Computed values

formula, symmetry, system, functional, remark, result, expt.
monoclinic ordered Mg0.5Cd0.5CuO2, #6, Pm order with 62% unlike pairs, r²SCAN, doubtful: it includes the strain energy of another functional's geometry, energy relative to the Pm order with 46% unlike pairs -8.838 meV/atom, -
tetragonal La2Ag4TlCd intermetallic, #123, +5.4% shear strain between [001] and [110], GGA-PBE, -, density of states within about 0.2 eV of the Fermi level 0.682 states/eV per atom; energy relative to the unstrained cell 3.315 meV/atom; shear stress 0.789 GPa, -
trigonal tellurium, -, -1.5% biaxial strain in the (0001) plane, PBE+D3(BJ), -, strain normal to the (0001) plane 1.188 %, -
trigonal NiCuSn intermetallic, #156, -, WC, doubtful: it includes the strain energy of another functional's geometry, energy of formation 0.10 eV/atom, -
cubic potassium silver manganese fluoride (K2AgMnF6), #225, on the lattice of Rb2AgMnF6, GGA-PBEsol, -, density of states within about 0.2 eV of the Fermi level 0.208 states/eV per atom; spin polarisation near the Fermi level 100 %; largest spin moment on one atom 3.748 μB, -
hexagonal lithium zinc carbide (LiZnC12), #191, -1.6% biaxial strain in the (11-20) plane, GGA-PBE, -, volume 13.1 Å³/atom, -
Ge4TeS3Se4, P3m1, on the lattice of Pt4TeS3Se4, GGA-PBE, -, density of states within about 0.4 eV of the Fermi level 0.410 states/eV per atom, -
tetragonal nickel tin antimonide (Ni9Sn2Sb), #139, +3% uniaxial strain along [100], SevenNet-l3i5 (machine-learned potential), -, "energy relative to the unstrained cell 3.775 meV/atom; uniaxial stress, positive in tension 3.190 GPa", -
tetragonal ordered GeS0.5Se0.5, #123, -, GGA-PBEsol, -, density 5.237 g/cm³; mean distance to the nearest neighbour 2.729 Å; lattice constant a 3.859 Å; lattice constant c 5.458 Å; mean distance from the Ge site to its 6 nearest neighbours 2.729 Å, -
hexagonal tantalum molybdenum sulfide (TaMoS4), #187, -, PBE+D3(BJ), -, volume 18.1 Å³/atom, -
tetragonal strontium zirconium niobium oxide (Sr2ZrNbO6), #123, -, SevenNet-l3i5 (machine-learned potential), without LO-TO splitting, top optical phonon 735 cm-1, -
hexagonal RhCu intermetallic, #187, -, r²SCAN, -, net moment 0.35 μB/atom, -
cubic Ba2AlTaO6 (barium aluminum tantalate), #225, -, GGA-PBEsol, -, shear modulus (Hill average) 105.5 GPa; Young's modulus (Hill average) 263.7 GPa; Poisson's ratio (Hill average) 0.249; longitudinal speed of sound in a polycrystal 6.445 km/s; transverse speed of sound in a polycrystal 3.725 km/s, -
BeZnTe2, P-4m2, -, GGA-PBEsol, -, density 5.503 g/cm³; mean distance to the nearest neighbour 2.494 Å; lattice constant a 4.116 Å; lattice constant c 5.870 Å; mean distance from the Be site to its 4 nearest neighbours 2.459 Å, -
Sr2RuSnO6, I4/m, +4.5% uniaxial strain along [110], MACE-MPA-0 (machine-learned potential), -, volume 13.5 Å³/atom, -
orthorhombic PdCuNiSn intermetallic, #31, -, rev-vdW-DF2, -, energy of formation -0.22 eV/atom, -
AuAg2NiIn, R3m, -, r²SCAN, -, density of states within about 0.2 eV of the Fermi level 0.402 states/eV per atom, -
stannite-type copper manganese tin sulfide, -, -, GGA-PBEsol, -, net moment 0.61 μB/atom, "saturation moment per atom = 0.5875 μB (in a saturating field, 1.4 K, vibrating-sample magnetometry)"
trigonal selenium, -, -, PBEsol+D3(BJ), doubtful: it relaxed to a cell whose proportions differ from the given one's by over 8%, computed band gap 0.12 eV, "band gap = 1.74 eV (hexagonal, 300 K, direct)"
tetragonal Bi1 Ge2 Nb2 Sb1, #99, -0.8% biaxial strain in the (100) plane, GGA-PBEsol, -, volume 19.1 Å³/atom, -
trigonal ordered AlAs0.5Sb0.5, #156, +1% biaxial strain in the (0001) plane, PET-OMAD-S (machine-learned potential), -, "energy relative to the unstrained cell 1.942 meV/atom; mean in-plane stress, positive in tension 1.192 GPa", -
trigonal ordered In0.25Ga0.75Se0.5S0.5, #156, "+2% uniaxial strain along [11-20], other dimensions held", LDA, -, hole mass (harmonic mean over directions) 0.207 m_e, -
orthorhombic ordered Rb0.5Li0.5TaO3, #25, -1% uniaxial strain along [100], GGA-PBE, -, computed smallest direct gap 2.391 eV, -
tetragonal tantalum vanadium sulfide (Ta3VS10), #99, at 4 GPa, revPBE, -, net moment 0.03 μB/atom, -
GaAl2As3, I-4m2, -, GGA-PBE, -, computed smallest direct gap 1.099 eV, -
EuScAl8, C2/m, -, LDA, -, density of states within about 0.2 eV of the Fermi level 0.533 states/eV per atom; spin polarisation near the Fermi level 15.35 %; largest spin moment on one atom 6.515 μB, -
half-Heusler LuNiBi, -, -, r²SCAN, -, volume 21.5 Å³/atom, -
tetragonal Ge1 Hf1 O8 Ti1 Zr1, #82, "+3% biaxial strain in the (001) plane, other dimensions held", PET-OMAD-S (machine-learned potential), -, "energy relative to the unstrained cell 30.96 meV/atom; mean in-plane stress, positive in tension 14.82 GPa", -
cubic titanium ruthenium telluride (TiRuTe), #216, -, GGA-PBEsol, -, density 8.268 g/cm³; mean distance to the nearest neighbour 2.623 Å; lattice constant a 6.057 Å; mean distance from the Ru site to its 8 nearest neighbours 2.623 Å, -
Sr2HfRuO6, P4/mmm, -1.6% biaxial strain in the (100) plane, GGA-PBE, -, volume 13.0 Å³/atom, -
monoclinic cadmium tin sulfide (CdSn5S6), #6, -, HSE06, -, computed smallest direct gap 1.308 eV, -
hexagonal SrAlGa intermetallic, #187, -, PET-OMat-S (machine-learned potential), -, energy of formation -0.38 eV/atom, -